Computed values

Compound	Space group	Case	experiment	Functional	Remark	Result
BaAu2AlSn	P4/nmm	at 2 GPa	-	HSE06 hybrid DFT	-	theoretical energy band gap 0.00 eV
RhCo3Ag3Cu	P-4m2	-2.25% biaxial strain in the (110) plane	-	DFT (PBEsol)	-	magnetic moment 0.73 μB per atom
AsNO	Cc, monoclinic	-	-	GLLB-SC	-	theoretical energy band gap 4.83 eV
OsSbP	Pmn2_1, orthorhombic	-	-	DFT (PBEsol)	-	E_f -0.27 eV/atom
AlB2NSb2	P3m1, trigonal	-	-	PET-MAD-S 1.6 (machine-learned potential)	-	E_f -0.03 eV/atom
double perovskite LiLa2RuO6	-	under uniaxial strain of -1% in the [100] direction	unstrained LiLa2RuO6 (P21/c): ordered moment 2.2 μB (for Ru, give or take 0.2, by neutron diffraction)	r2SCAN meta-GGA	-	largest on-site spin moment 2.011 μB; strain energy 0.634 meV atom⁻¹; axial stress under uniaxial loading (tensile positive) -1.496 GPa
Sn2PtS3Se3	P3m1, trigonal	+1.6% biaxial strain in (0001), no Poisson relaxation	-	MACE-MPA-0+D3(BJ) (machine-learned potential)	-	strain energy 6.025 meV atom⁻¹; average in-plane stress (σxx + σyy)/2 (tensile > 0) 2.555 GPa
Ba3Zn2Ge2	Immm, orthorhombic	-	-	r2SCAN meta-GGA	-	near-Fermi-level density of states (DOS, window half-width ≈ 0.2 eV) 0.469 states/eV per atom; arithmetic mean of the Voigt and Reuss shear moduli 17.77 GPa; Hill-averaged Young's modulus 45.36 GPa; νH 0.276; longitudinal wave velocity of the polycrystalline aggregate 3.304 km s⁻¹; polycrystalline shear wave velocity 1.837 km s⁻¹
Zn2Pd6B	Fm-3m, cubic	using the Mg2Pd6B cell parameters	-	DFT (PBEsol)	-	near-Fermi-level density of states (DOS, window half-width ≈ 0.2 eV) 0.542 states/eV per atom; arithmetic mean of the Voigt and Reuss shear moduli 45.65 GPa; Hill-averaged Young's modulus 124.3 GPa; elastic modulus C11 191.5 GPa; elastic modulus C12 128.0 GPa; elastic modulus C44 58.21 GPa
Hf3Rh2PtAl3	P-62m, hexagonal	-	-	MS-B86bl	-	theoretical energy band gap 0.00 eV
Au3InSn2	P4mm, tetragonal	-	-	DFT-LDA	-	near-Fermi-level density of states (DOS, window half-width ≈ 0.2 eV) 0.468 states/eV per atom
Pb3Cd2S5	R3m, rhombohedral	using the Pb3Zn2S5 cell parameters	-	HSE06 hybrid DFT	-	theoretical energy band gap 1.57 eV
C52H46O4	P-1	-	-	r2SCAN+rVV10	doubtful: the cell isn't fully relaxed	hole eff. mass (directional harmonic avg.) 2.255 mₑ
Cd2MnReO6	Fm-3m, cubic	-	-	DFT (PBEsol)	doubtful	ρ 8.257 g/cm³; mean nearest-neighbour distance 2.074 Å; unit-cell parameter a 7.675 Å; mean bond length between the Cd site and its 12 nearest neighbours 2.713 Å
delta-Pd2Al3	-	under uniaxial strain of +2% in the [1-100] direction	-	MEAM (force field)	-	strain energy 1.639 meV atom⁻¹; axial stress under uniaxial loading (tensile positive) 1.760 GPa
Ca4PdSe6	R-3c, rhombohedral	-	-	mBJ	-	conduction-band effective mass 0.19 mₑ